First-principles data

ordered AlP0.5As0.5 (space group No. 160), +1% (0001) biaxial strain | PET-MAD-S 1.6 (machine-learned potential) | cell volume per atom: 22.0 Å³/atom
Ag12SbSn3 (space group No. 25) | r2SCAN (remark: doubtful) | N(E) within ~0.4 eV of EF: 0.242 states/eV per atom
rhombohedral Bi (space group R-3m), -3% uniaxial strain along [1-100] | MACE-MPA-0 (machine-learned potential) (remark: doubtful: it relaxed to a cell whose proportions differ from the given one's by over 8%) | energy difference ΔE with respect to the unstrained lattice: 1.889 meV atom⁻¹ | applied uniaxial stress (σ > 0 for tension): -0.557 GPa
Ca3SSi (space group No. 74) | PBEsol | cell volume per atom: 27.4 Å³/atom
PtRuSi2Zr (space group No. 119) | MS2 | cell volume per atom: 15.4 Å³/atom
CrPSbTi (space group No. 156), pressure: 2 GPa | PBEsol | cell volume per atom: 16.7 Å³/atom
Mn2Ni5Pd (space group No. 47) | PET-OMat-S (machine-learned potential) | isotropic shear modulus μ (Hill approximation): 83.84 GPa | aggregate Young's modulus Y (VRH): 216.4 GPa | VRH Poisson's ratio: 0.291 | longitudinal wave speed cL in a polycrystal: 5.654 km/s | S-wave velocity of the polycrystalline material: 3.072 km/s | ΘD (elastic): 446.8 K
ordered Cd0.5Zn0.5Te (space group No. 160) | PBEsol | incompressibility: 46 GPa
CMo2NTi2 (space group No. 119), +1.2% (100) biaxial strain | r2SCAN | cell volume per atom: 12.9 Å³/atom
ordered TiNCl0.5Br0.5, 2D form | PBE (remark: doubtful) | E_vac − E_CBM: 5.74 eV
MoN2Ti (space group No. 25) | LDA (remark: doubtful: it includes the strain energy of another functional's geometry) | ΔHf: -1.73 eV per atom
Ge4Si (space group Imma), +3% biaxial strain in the (001) plane, other dimensions held | GFN1-xTB (tight binding) | energy difference ΔE with respect to the unstrained lattice: 19.80 meV atom⁻¹ | direction-averaged in-plane stress σip (positive for tension): 4.045 GPa
WC-type NV | MACE-MPA-0 (machine-learned potential) | ΔHf: -0.99 eV per atom [measured: NV (Fm-3m): formation enthalpy = -52 kcal/mol (298 K)]
AlGa2N3 (space group No. 156), 33% unlike-species pairs, P3m1 ordering | PBE (remark: doubtful: it includes the strain energy of another functional's geometry) | ΔHf: -0.76 eV per atom
Zr2Ti2VN5 (space group R-3m), +0.8% biaxial strain in the (0001) plane | PBEsol | N(E) within ~0.2 eV of EF: 0.486 states/eV per atom | energy difference ΔE with respect to the unstrained lattice: 1.847 meV atom⁻¹ | direction-averaged in-plane stress σip (positive for tension): 3.663 GPa
PbS3SeSn3 (space group No. 221) | r2SCAN | crystallographic density Dx: 5.952 g/cc | average distance from each atom to its closest neighbor: 2.953 Å
GeO7SiY2 (space group No. 6) | SevenNet-0 (machine-learned potential) | cell volume per atom: 13.8 Å³/atom
ordered Mg0.5Zn0.5Se (space group No. 156), -1.6% (0001) biaxial strain | PBEsol (remark: without LO-TO splitting) | highest optical phonon frequency at Γ: 297 cm-1
Cd3In (space group No. 71), +1.6% uniaxial strain parallel to [100] | PBEsol+D3(BJ) (remark: doubtful) | mean magnitude of the group velocity on the Fermi surface: 12.55 10⁵ m/s | energy difference ΔE with respect to the unstrained lattice: 2.076 meV atom⁻¹
HfO8SnZr2 (space group No. 82) | PBEsol | lattice parameter a: 5.065 Å | c: 10.43 Å | crystallographic density Dx: 7.542 g/cc | average distance from each atom to its closest neighbor: 2.032 Å
TaAs (space group F-43m) | SCAN (remark: doubtful: it includes the strain energy of another functional's geometry) | ΔHf: 0.53 eV per atom
baddeleyite-type HfO2, +2.4% uniaxial strain parallel to [010] | PW91 | effective mass of electrons: 1.21 m_e
Mg2CdZn3O6 (space group Pmmm), +1.6% biaxial strain in the (001) plane, other dimensions held | PBE0@PBE | calculated E_gap: 3.15 eV
NiRu2 (space group No. 71) | PET-OMat-S (machine-learned potential) | lowest Γ-point phonon frequency excluding acoustic modes (imaginary reported as negative): 162.0 cm-1
N2SZr2 (space group No. 194), [1-100]–[11-20] shear strain: +1.5% | r2SCAN (remark: without LO-TO splitting) | highest optical phonon frequency at Γ: 647 cm-1
SnGeO4 (space group Cmmm), +3% uniaxial strain along [001] | PET-MAD-S 1.6 (machine-learned potential) | energy difference ΔE with respect to the unstrained lattice: 9.778 meV atom⁻¹ | applied uniaxial stress (σ > 0 for tension): 9.534 GPa
rock-salt YSb (space group Fm-3m), at 1.5 GPa | PW91 | cell volume per atom: 29.2 Å³/atom [measured: YSb (Fm-3m) at ambient pressure: volume = 29.28 Å³/atom (diffraction)]
EuCuP (space group P63/mmc) | PBEsol (remark: doubtful) | N(E) within ~0.2 eV of EF: 0.836 states/eV per atom | degree of spin polarisation around EF: 92.67 %
nantokite (ClCu), +0.75% (110) biaxial strain | PBEsol | cell volume per atom: 19.0 Å³/atom [measured: unstrained ClCu (F-43m): volume = 19.90 Å³/atom (diffraction)]
TlCu2TaS4 (space group Ama2), +2.4% biaxial strain in the (001) plane | PBEsol | energy difference ΔE with respect to the unstrained lattice: 2.092 meV atom⁻¹ | direction-averaged in-plane stress σip (positive for tension): 0.683 GPa
Cd3SeTe2 (space group I-4m2) | PBE0@PBE (remark: doubtful: the k-mesh, or the interpolation on it, may be too coarse) | calculated smallest valence-to-conduction band gap at the same k-point: 1.995 eV
Ga2Ge2Te5 (space group No. 164) | PBEsol | N(E) within ~0.2 eV of EF: 0.431 states/eV per atom